Formula; Space group; System; measured; Functional; Remark; Result
BaSmAlO4; P212121, No. 19; -; -; DFT-r2SCAN; -; formation energy per atom -3.41 eV per atom
HgSi2O4; F-43m; (100) surface; -; DFT-r2SCAN; may be polar; γ_surf 2.11 J m-2
NaAg2Mg2Ga3S8; P2, No. 3; -; -; DFT-r2SCAN; -; calculated band gap 2.14 eV
CaLaAlO4; I4mm, No. 107; -; -; HSEsol; -; V/N 11.8 Å³ per atom
Mo2ZnN; P63/mmc, No. 194; -; -; DFT-PBEsol; -; V/N 12.4 Å³ per atom
Ga23Ge2As12P11; P3m1, No. 156; ISPIN = 1; -; DFT-HSE06; -; V/N 21.8 Å³ per atom
NaLa2Zr2Ta3S10; Amm2, No. 38; -; -; DFT-r2SCAN; -; V/N 20.6 Å³ per atom
LuPuO4; I41/amd, No. 141; -; -; DFT-r2SCAN; -; magnetic moment per atom 0.50 μB/atom
NaAg3Ti2O6; C2/m, No. 12; -; -; DFT-HSE06; -; "calculated direct gap Eg^dir 2.69 eV; calculated band gap including spin-orbit coupling 2.65 eV; theoretical density 5.76 g/cm^3; formation energy with respect to competing phases -13 meV per atom"
KIn3Te5; P213, No. 198; -; -; DFT-HSE06; -; calculated band gap 1.55 eV
ScTi6Ru7; R-3; (12-32) surface; -; DFT-r2SCAN; -; γ_surf 2.96 J m-2
CuMg4O5; I4/mmm, No. 139; -; -; DFT-r2SCAN; -; "rigidity modulus 115 GPa; Young's modulus of elasticity 283 GPa"
La2ZrTe4Se; Pnma, No. 62; -; -; r2SCAN+rVV10; -; formation energy per atom -1.69 eV per atom
Ta3Co4Zn; R-3m, No. 166; elements: metals; -; DFT-r2SCAN; -; lowest antisite pair formation energy 0.51 eV
Fe3Pd4; C2/m, No. 12; (1 1 1) face; -; DFT-r2SCAN; -; γ_surf 1.79 J m-2
BN (boron nitride); P63/mmc, No. 194; -; bulk modulus 27.4 GPa (hexagonal layered, AA' stacking, 300 K, high-pressure powder XRD in diamond anvil cell); DFT-r2SCAN; -; bulk elastic modulus 128 GPa